Computed values

Formula & Space group & System & Method & Remark & Result & experimental value \\
\hline
ScYN$_{2}$ & P3m1, #156 & - & GGA-PBE & - & cell volume per atom 15.7 Å³ per atom & - \\
GaAlSb$_{2}$ & Pmn2$_{1}$, #31 & - & MACE-MPA-0+D3(BJ) (machine-learned potential) & - & lowest zone-centre optic mode frequency (negative when imaginary) 52.19 cm^-1 & - \\
Al$_4$GaInN$_6$ & No. 156 & - & MACE-MPA-0+D3(BJ) (machine-learned potential) & - & formation energy from the elements -1.10 eV per atom & - \\
HfV$_{5}$CN$_{5}$ & P3m1, #156 & -2.4% biaxial strain parallel to (0001) & GGA-PBE & - & cell volume per atom 9.1 Å³ per atom & - \\
rutile ruthenium dioxide & - & - & DFT-LDA & - & mean density of states in a window of roughly ±0.2 eV centred on E$_{F}$ 0.568 states/eV per atom & - \\
MnSnF$_{4}$ & C2/c, #15 & - & r²SCAN & - & magnetization M 0.00 μB per atom & - \\
hexagonal close-packed nickel & - & -2.4% biaxial strain parallel to (11$\bar{2}$0) & CHGNet 0.3.0 (machine-learned potential) & - & cell volume per atom 10.6 Å³ per atom & unstrained Ni (Fm-3m): volume 10.94 Å³/atom (diffraction) \\
Zr$_{5}$CuPb$_{3}$ & P6$_{3}$/mcm, #193 & -0.5% biaxial strain parallel to (0001) & GGA-PBE & - & cell volume per atom 21.9 Å³ per atom & - \\
Co$_{3}$PdTe$_{4}$ & P2/m, #10 & -3.6% biaxial strain parallel to (100) & GGA-PBE & doubtful & cell volume per atom 18.1 Å³ per atom & - \\
Ba$_{4}$MgCdSn$_{2}$ & R$\bar{3}$m, #166 & - & SevenNet-0 (machine-learned potential) & - & formation energy from the elements -0.49 eV per atom & - \\
Ga$_{3}$Al & I4/mmm, #139 & at a pressure of 16 GPa & PET-OMat-S (machine-learned potential) & - & cell volume per atom 15.0 Å³ per atom & - \\
kesterite CZTS & - & - & RPBE & - & calculated bandgap energy 0.15 eV & - \\
BiSbSe2Te & - & sheet & GGA-PBE & - & calculated minimum direct band gap 1.177 eV & - \\
Cd2AsCl & P3m1 & -2% uniaxial strain along [0001] & PW91 & - & lowest zone-centre optic mode frequency (negative when imaginary) 33.71 cm^-1 & - \\
Zr2Nb3C2N3 & R3m & - & GGA-PBEsol & - & cell volume per atom 11.3 Å³ per atom & - \\
Al$_{5}$P$_{4}$Sb & I$\bar{4}$, #82 & - & GGA-PBEsol & - & formation energy from the elements -0.46 eV per atom & - \\
Pb2TiFeO6 & P4/mmm & - & r2SCAN+rVV10 & - & mean density of states in a window of roughly ±0.2 eV centred on E$_{F}$ 0.086 states/eV per atom; spin polarization around the Fermi energy 55.66 %; maximum site-projected spin moment 3.144 Bohr magnetons & - \\
alpha-cesium tin iodide & - & uniaxial [001] strain of +1.6%, laterally clamped & HSE & - & calculated bandgap energy 0.80 eV & - \\
Cs4PdNiSb4 & C2/m & - & HSE & - & calculated bandgap energy 1.21 eV & - \\
AsTaBr8 & P2/m & - & DFT-LDA & doubtful: it includes the strain energy of another functional's geometry & formation energy from the elements -0.95 eV per atom & - \\
Si2CO6 & C2 & - & r²SCAN & - & cell volume per atom 10.2 Å³ per atom & - \\
Ge2BiSbTe5 & P1 & - & LAK & doubtful: the k-points may have missed a band edge, or a crossing of bands & calculated bandgap energy 0.22 eV & - \\
Sc2In3AlN6 & Pm & - & GGA-PBEsol & - & m$_{e}$* 0.42 m_e & - \\
Hf$_{2}$ZrTiO$_{8}$ & P$\bar{4}$m2, #115 & - & PBE0 & - & calculated minimum direct band gap 4.855 eV & - \\
Y$_{2}$Sc$_{2}$AlN$_{5}$ & I4/mmm, #139 & - & PET-OMAD-S (machine-learned potential) & - & lowest zone-centre optic mode frequency (negative when imaginary) -225.7 cm^-1 & - \\
IrSn$_{4}$ & Ccce, #68 & (001)-plane biaxial strain: +1.5%, cell clamped out of plane & MACE-MPA-0 (machine-learned potential) & - & elastic strain energy 4.847 meV per atom; half-trace of the in-plane stress tensor (compression negative) 2.096 GPa & - \\
Cr$_{3}$Fe$_{3}$Ga$_{2}$C$_{2}$ & P$\bar{4}$m2, #115 & - & r²SCAN & doubtful: it includes the strain energy of another functional's geometry & formation energy from the elements 0.07 eV per atom & - \\
MgZnO$_{2}$ & P3m1, #156 & - & DFT-LDA & - & energy per atom referenced to the Cm structure -1.78 meV per atom & - \\
Ba$_{3}$HfNb$_{2}$O$_{9}$ & P4/mmm, #123 & - & PW91 & doubtful: it includes the strain energy of another functional's geometry & formation energy from the elements -3.16 eV per atom & - \\
In2GaAlS6 & P-6m2 & - & HSE06@PBE & - & calculated minimum direct band gap 1.307 eV & - \\
Ge$_{4}$S$_{2}$SeTe & Pm, #6 & - & DFT-LDA & - & cell volume per atom 21.3 Å³ per atom & - \\
MgCdZnS$_{3}$ & P3m1, #156 & - & r²SCAN & - & formation energy from the elements -1.12 eV per atom & - \\